At the DFT-LDA level, NbSi<sub>5</sub>C<sub>6</sub> (No. 156) shows a mean atomic volume of 10.8 Å³ per atom. At the GGA-PBEsol level, RuAsSe (P21/c) shows a mean atomic volume of 17.3 Å³ per atom. At the HSE level, AlB2-type CrB<sub>2</sub> (+2.25% biaxial strain in the (11-20) plane) shows a density of states within about 0.2 eV of the Fermi energy of 0.177 states/eV per atom, an electron spin polarization in an energy window around E<sub>F</sub> of 3.14 %, a highest spin moment of any atom of 2.534 μB, an elastic strain energy of 14.13 meV/atom and an average in-plane stress (tensile positive) of 12.23 GPa. Experimentally, unstrained CrB2 (hexagonal C32 (AlB2-type), P6/mmm) has an ordered moment of 0.5 μB (single crystal, for Cr, neutron scattering). At the PET-OMat-S (machine-learned potential) level, ZrSi<sub>2</sub>CGe<sub>2</sub> (No. 44) (-1.5% biaxial strain in the (100) plane) shows a mean atomic volume of 18.7 Å³ per atom. At the GGA-PBEsol level, ZnBeSe<sub>2</sub> (No. 122) shows a calculated minimum direct band gap of 2.520 eV. At the HSE level, SrLaSbS (No. 160) shows a mass per unit volume of 4.984 g/cm³, a mean nearest-neighbour distance of 3.115 Å, a unit-cell parameter a of 4.483 Å, a lattice parameter c of 21.85 Å and an avg. NN distance at the Sb site (6 neighbors) of 3.218 Å. According to MACE-MPA-0 (machine-learned potential), YIr<sub>2</sub>Al<sub>3</sub> (No. 191) has a heat of formation of -0.84 eV per atom. At the r²SCAN level, VRuCoSi<sub>3</sub> (No. 160) (-1% biaxial strain in the (0001) plane) shows a density of states within about 0.2 eV of the Fermi energy of 0.544 states/eV per atom, an elastic strain energy of 2.762 meV/atom and an average in-plane stress (tensile positive) of -3.359 GPa. At the evGW0@r2SCAN level, NaLaHfO<sub>4</sub> (No. 129) shows a calculated minimum direct band gap of 5.493 eV. According to HSE, NbOsP (No. 216) has a heat of formation of -0.60 eV per atom. At the HSE06+D3 level, PSF<sub>3</sub> (No. 31) shows a calculated minimum direct band gap of 6.135 eV. At the HSE level, Pd3Cd (Pm-3m) shows a calculated band-gap energy of 0.00 eV. At the HSE level, CoNiSi<sub>2</sub> (No. 26) shows a mean atomic volume of 11.6 Å³ per atom. At the GGA-PBEsol level, CaCuSi<sub>3</sub> (No. 107) shows a mean atomic volume of 16.5 Å³ per atom. At the PET-OMat-S (machine-learned potential) level, MgRh2 (Fd-3m) shows an arithmetic mean of the Voigt and Reuss shear moduli of 64.27 GPa, an E<sub>Hill</sub> of 169.5 GPa, an elastic stiffness c11 of 213.6 GPa, an elastic stiffness c12 of 127.3 GPa, an elastic stiffness c44 of 83.93 GPa and a VRH Poisson's ratio of 0.319. According to HSE, Na<sub>2</sub>InAlSe<sub>4</sub> (No. 82) (on the lattice of Ag2InAlSe4) has a wavenumber of the lowest-lying optical phonon at the Brillouin zone centre (negative if imaginary) of 31.32 cm^-1.